Calculated properties

We ran r2SCAN+SOC on Ta8Pb in I4/mmm and found that its atomic volume is 19 Å^3/atom.
We ran PET-OMAD-S (machine-learned potential) on Sr4N2HCl in R-3m and found that its atomic volume is 21 Å^3/atom.
When BaMgAgGa in R3m (+1.2% axial strain in the [0001] direction) is calculated with PET-OMAD-S (machine-learned potential), the atomic volume is 28 Å^3/atom.
We ran HSE06 on Al4Co5 in I4/mmm and found that its atomic volume is 12 Å^3/atom.
When MgHgTe2 in Aem2 is calculated with HSE06, the atomic volume is 35 Å^3/atom.
We ran SevenNet-0 (machine-learned potential) on SrPd5Ga2 in Immm (biaxially strained by -2.4% in the (100) plane) and found that its atomic volume is 18 Å^3/atom.
We ran r2SCAN on D019 Ti3In in P63/mmc (+1% axial strain in the [1-100] direction) and found that its atomic volume is 18 Å^3/atom.
When Sc3InGaN5 in Imm2 (-3% biaxial strain in the (001) plane) is calculated with r2SCAN, the atomic volume is 11 Å^3/atom.
When UPd2Si2 in I4/mmm is calculated with LDA, the atomic volume is 16 Å^3/atom. When it is measured, the volume is 17.67 Å³/atom (diffraction).
When Zn3SiS2F6 in P-3m1 is calculated with rev-vdW-DF2, the atomic volume is 16 Å^3/atom.
We ran r2SCAN on Ca2ZrO4 in I4/mmm and found that its atomic volume is 14 Å^3/atom.
We ran PET-OMat-S (machine-learned potential) on InGa5Al2P2As6 in Fmm2 (-4.5% biaxial strain in the (001) plane) and found that its atomic volume is 22 Å^3/atom.
We ran r2SCAN+rVV10 on Sr2CoO3Cl in P4/nmm (spins ferromagnetic) (remark: doubtful: the run may have ended in a false, metastable or unconverged electronic or spin state) and found that its atomic volume is 15 Å^3/atom. As measured, Sr2CoO3Cl (P4/nmm) has a volume of 15.22 Å³/atom (diffraction).
When Ba2Li6In in P-3m1 (+1.5% uniaxial strain along [0001]) is calculated with LDA, the atomic volume is 26 Å^3/atom.
We ran SevenNet-l3i5 (machine-learned potential) on spinel CdIn2O4 (P = 8 GPa) and found that its atomic volume is 14 Å^3/atom. In experiments on CdIn2O4 (Fd-3m) at ambient pressure, the volume is 13.75 Å³/atom (diffraction).
When Ba2PbTe3 in P-3m1 (biaxially strained by +1% in the (0001) plane) is calculated with PBEsol, the atomic volume is 39 Å^3/atom.
When ScRuAl5 in P4/mmm is calculated with PET-OMat-S (machine-learned potential), the atomic volume is 17 Å^3/atom.
When C20H20S2 in P-1 is calculated with HSE06+D3(BJ), the atomic volume is 10 Å^3/atom. Measurements on it find a volume of 10.03 Å³/atom (300 K, diffraction).
We ran SevenNet-l3i5 (machine-learned potential) on Ir3Pd5 in P4/mmm and found that its atomic volume is 15 Å^3/atom.
We ran r2SCAN on SbIn3Te6 in P21/m and found that its atomic volume is 36 Å^3/atom.
We ran r2SCAN on CaCuCl4 in I4/mcm and found that its atomic volume is 23 Å^3/atom.
We ran PBEsol on Fe2B in I4/mcm (biaxially strained by -2.4% in the (001) plane) and found that its atomic volume is 8 Å^3/atom. Measurements on unstrained Fe2B (I4/mcm) find a volume of 9.24 Å³/atom (diffraction).
We ran GFN1-xTB (tight binding) on LiCuAg2Cl4 in Amm2 and found that its atomic volume is 23 Å^3/atom.
We ran SevenNet-l3i5 (machine-learned potential) on Cu2ScInO4 in R-3m and found that its atomic volume is 14 Å^3/atom.